According to r²SCAN, the neutral Al(Rh) defect in Ru2RhCoAl4 (R-3m, #166) (32-atom host supercell, chemical potentials taken from the elemental phases) has a defect formation energy of 1.77 eV.
According to DFT-LDA, a neutral Ca interstitial in CaMgCu2P2 (P-3m1) (24-atom cell) has a density of electronic states g(E) within roughly 0.4 eV on either side of the Fermi level of 0.250 states/eV per atom.
According to rVV10, Ni5AlSe2 (I4/mmm, #139) has a C33 of 65.68 GPa, a C44 of 20.22 GPa and a ν_VRH of 0.265.
At the r²SCAN level, the (001) surface of PtPd8 (I4/mmm) (3.9 Å film) shows a surface formation energy of 1.79 J/m2.
At the r²SCAN level, Zr8Ga4B3C (R-3m, #166) shows a formation energy per atom of -0.62 eV per atom.
At the PET-OMat-S (machine-learned potential) level, a neutral Hf vacancy in a sheet of HfSeHBr (36-atom cell, from the pure elements) shows a defect formation energy of 6.80 eV.
According to DFT-LDA, a 2D sheet of ZnMoF6 (C2/m, #12) (1 ML) has a work function Φ of 6.18 eV.
At the HSE level, the B(C) defect in SrCO3 (Imm2, #44) (1-in-8 replacement) shows a substitutional energy of -0.15 eV.
At the GGA-PBEsol level, the Rh(Co) defect (site 2 of 3) in Co3Pd5Ni2 (P3m1, #156) (Rh doping level: 16.7%) shows a density of electronic states g(E) within roughly 0.4 eV on either side of the Fermi level of 1.286 states/eV per atom, a spin polarization around the Fermi energy of -51.01 %, a total spin magnetic moment of the cell of 16.15 μB and a maximum local spin moment of 2.026 μB.
At the HSE level, Ti6TaMoCu4 (I4/mmm, #139) (remark: doubtful: the cell and its end members may not have kept one structure) shows a mixing energy relative to Ti3MoCu2 and Ti3TaCu2 in the P4/mmm structure of 50.02 meV/atom.
At the r²SCAN level, the neutral Cu(i) defect in FeB-type YCu (Pnma, #62) (32-atom supercell) shows a density of electronic states g(E) within roughly 0.4 eV on either side of the Fermi level of 0.698 states/eV per atom.
According to PET-OMAD-S (machine-learned potential), Ba3As2Sb (P-62m, #189) has a V/N of 37.1 A^3/atom.
According to PET-OMat-S (machine-learned potential), a (11-20)-oriented MgNi4P2 surface (R-3m, #166) (5.6 Å slab) has a surface formation energy of 1.29 J/m2.
At the r2SCAN+rVV10 level, In substituting for Pt (site 1 of 2) in TiSn2Pt2Se10 (P3m1) (1 in 6) shows a cell length a of 3.750 Å, a cell length c of 29.23 Å, an average bond length at the dopant site (6 nearest neighbors) of 2.718 Å and a relative variation of the volume per atom of 1.330 %.
At the BEEF-vdW level, Zr2TaNb2Fe (C2/m, #12) shows a formation energy per atom of -0.06 eV per atom.
According to HSE03, Nb substituting for Ti in Ti2In5 (P4/mbm) (1 in 8) has a density of electronic states g(E) within roughly 0.4 eV on either side of the Fermi level of 0.496 states/eV per atom.
In the lab, undoped V2O5 (orthorhombic layered (Pmmn)) shows an optical gap of 2.3 eV (single crystal, 300 K, transmission EELS). At the DD-r2SCANH level, the C(O) defect (site 1 of 3) in B-V2O5 (C2/c, #15) (C doping level: 5%) shows a calculated max. energy gap near E_F of 1.639 eV, a calculated HOMO-LUMO energy gap ΔE_HL of 1.639 eV, a total spin magnetic moment of the cell of 2 μB and a maximum local spin moment of 0.850 μB.
According to r²SCAN, the Si(Al) defect (next to 6 Al, 3 Cu and 3 Ti) in Ti2CuAl (P3m1, #156) (1-in-8 replacement) has a density of electronic states g(E) within roughly 0.4 eV on either side of the Fermi level of 0.887 states/eV per atom.
According to GGA-PBEsol, BaRhIn2 (Cmcm, #63) has a calculated band-gap energy of 0.00 eV.
At the HSE level, the As(Se) defect (site 1 of 7) in Cd5Zn2Se7 (Cm, #8) (1-in-21 replacement) shows a substitutional energy of 2.42 eV.
According to DFT-LDA, the Ni(Rh) defect in CoSb2-type RhP2 (1-in-12 replacement) has a calculated HOMO-LUMO energy gap ΔE_HL of 0.000 eV.
According to r²SCAN, a (010)-oriented Co2PtNi3 surface (Amm2, #38) (3.9 Å slab) has a work function Φ of 4.54 eV.
According to r²SCAN, the (001) surface of BaAuGa (P213) (13.8 Å film) has a work function Φ of 2.75 eV.
According to HSE, a (010)-oriented FeCo6Ga3 surface (P21/m, #11) (4.0 Å slab) has a net magnetic moment μ of 1.48 Bohr magnetons per atom.
According to GGA-PBEsol, the neutral Ta(i) defect in Ta4Nb2C3 (P31m, #157) (27-atom host supercell, chemical potentials taken from the elemental phases) has a defect formation energy of 8.30 eV.
At the r²SCAN level, Hf3Ti4N7 (I4mm, #107) shows a density of electronic states g(E) within roughly 0.4 eV on either side of the Fermi level of 0.392 states/eV per atom.
At the r²SCAN level, Ag2Al3 (R-3m, #166) shows a cell length a of 2.944 Å, a cell length c of 32.70 Å, a density of 6.021 g cm⁻³, a mean NN distance of 2.762 Å and a shortest nearest-neighbor distance of 2.758 Å.
At the BLYP level, a (010)-oriented Au4Cu5Zn surface (C2/m, #12) (3.9 Å slab) shows a work function Φ of 4.54 eV.
At the HSE level, the (100) surface of AuCu5 (Cmmm) (9.2 Å film) shows a calculated band-gap energy of 0.00 eV.
At the WC level, CdZn5Se4S2 (P31m, #157) (remark: doubtful: it includes the strain energy of another functional's geometry) shows a formation energy per atom of -0.68 eV per atom.
At the r²SCAN level, Ti4Nb3Pt2 (P-3m1, #164) shows a density of electronic states g(E) within roughly 0.2 eV on either side of the Fermi level of 0.573 states/eV per atom.
At the r²SCAN level, the Zn(C) defect in Ag2CO3 (P21/m, #11) (1-in-6 replacement) (remark: doubtful) shows a substitutional energy of 3.06 eV.